Task: estimate the PBEsol result for rutile GeO<sub>2</sub> (+1% uniaxial strain parallel to [100]).
Answer: min. optical phonon freq. at Γ (imag. as negative) 153.9 1/cm, relative permittivity ε<sub>r</sub> (electronic contribution, averaged over directions) 4.421 and orientationally averaged refractive index in the long-wavelength limit 2.103
When unstrained GeO2 (P42/mnm) is measured, the electronic permittivity is 4.1 (in the basal plane). When unstrained GeO2 (tetragonal, rutile, P42/mnm) is measured, the refractive index is 2.05.

Q: What does PBEsol give for GaAl<sub>2</sub>As<sub>3</sub> in I-4m2, No. 119?
A: The min. optical phonon freq. at Γ (imag. as negative) is 77.86 1/cm.

Task: estimate the MACE-MPA-0 (machine-learned potential) result for PtCo in C2/m, No. 12.
Answer: min. optical phonon freq. at Γ (imag. as negative) 77.02 1/cm

Q: What does Stillinger-Weber (force field) give for Hg4ZnSeTe4 in I-4?
A: The min. optical phonon freq. at Γ (imag. as negative) is 53.00 1/cm.

Q: What does PET-OMat-S (machine-learned potential) give for HfMoC in P3m1, No. 156?
A: The min. optical phonon freq. at Γ (imag. as negative) is 135.4 1/cm.

Q: What does CHGNet 0.3.0 (machine-learned potential) give for SiGe in P-6m2 (+0.8% biaxial strain in the (10-10) plane)?
A: The min. optical phonon freq. at Γ (imag. as negative) is 24.91 1/cm.

Task: estimate the SevenNet-l3i5 (machine-learned potential) result for Ba2ZrTiSe6 in Pmm2.
Answer: min. optical phonon freq. at Γ (imag. as negative) -73.66 1/cm

Task: estimate the PET-MAD-S 1.6 (machine-learned potential) result for Ti<sub>3</sub>NbSi<sub>4</sub> in Pmmm, No. 47.
Answer: min. optical phonon freq. at Γ (imag. as negative) -57.06 1/cm

Task: estimate the PBEsol result for CdHgTe2 in P-4m2 (at 2 GPa).
Answer: min. optical phonon freq. at Γ (imag. as negative) 18.94 1/cm

Task: estimate the PBEsol result for 4H-GeC.
Answer: min. optical phonon freq. at Γ (imag. as negative) 114.6 1/cm, relative permittivity ε<sub>r</sub> (electronic contribution, averaged over directions) 8.015, orientationally averaged refractive index in the long-wavelength limit 2.831 and optical anisotropy Δn (n<sub>e</sub> − n<sub>o</sub>) 0.043

Q: What does PBEsol give for HgAs2O6 in P-31m?
A: The min. optical phonon freq. at Γ (imag. as negative) is 98.17 1/cm.

Q: What does PBE+D3(BJ) give for ScNbTe<sub>4</sub> in P-6m2, No. 187?
A: The min. optical phonon freq. at Γ (imag. as negative) is 23.13 1/cm.

Q: What does GFN1-xTB (tight binding) give for 3C-SiC in F-43m, No. 216 (uniaxial ε_[001] = +2.4%, ε<sub>⊥</sub> = 0)?
A: The min. optical phonon freq. at Γ (imag. as negative) is 660.5 1/cm.

Task: estimate the SevenNet-l3i5 (machine-learned potential) result for Pb<sub>2</sub>SnHfO<sub>6</sub> in R3m, No. 160.
Answer: min. optical phonon freq. at Γ (imag. as negative) -89.81 1/cm

Q: What does PBEsol give for MgZn<sub>3</sub>S<sub>3</sub>Te in P3m1, No. 156 (+1.5% uniaxial strain parallel to [11-20])?
A: The min. optical phonon freq. at Γ (imag. as negative) is 41.74 1/cm.

Task: estimate the PET-OMAD-S+D3(BJ) (machine-learned potential) result for CuPt-ordered InGaSb<sub>2</sub>.
Answer: min. optical phonon freq. at Γ (imag. as negative) 32.24 1/cm

Q: What does PBE give for CdHgSTe in R3m (-3% biaxial strain in the (0001) plane)?
A: The min. optical phonon freq. at Γ (imag. as negative) is 23.66 1/cm.

Task: estimate the GFN1-xTB (tight binding) result for B<sub>4</sub>N<sub>3</sub>P in Cm, No. 8.
Answer: min. optical phonon freq. at Γ (imag. as negative) 283.5 1/cm

Q: What does PBEsol+D3(BJ) give for ZnHgS2 in P-4m2?
A: The min. optical phonon freq. at Γ (imag. as negative) is 41.43 1/cm.

Q: What does PBE give for sulvanite Cu<sub>3</sub>NbSe<sub>4</sub> in P-43m, No. 215?
A: The min. optical phonon freq. at Γ (imag. as negative) is 72.16 1/cm and the relative permittivity ε<sub>r</sub> (electronic contribution, averaged over directions) is 7.213.

Q: What does SevenNet-0 (machine-learned potential) give for KVS<sub>2</sub> in R3m, No. 160?
A: The min. optical phonon freq. at Γ (imag. as negative) is 101.0 1/cm.

Q: What does PET-MAD-S 1.6 (machine-learned potential) give for WN in P63mc (-3.6% biaxial strain in the (0001) plane, other dimensions held)?
A: The min. optical phonon freq. at Γ (imag. as negative) is 75.64 1/cm.

Task: estimate the PET-OMat-S (machine-learned potential) result for Zn<sub>5</sub>Al<sub>3</sub> in F222, No. 22.
Answer: min. optical phonon freq. at Γ (imag. as negative) 71.57 1/cm

Task: estimate the PET-MAD-S 1.6 (machine-learned potential) result for PtPdF<sub>8</sub> in C2, No. 5.
Answer: min. optical phonon freq. at Γ (imag. as negative) 60.50 1/cm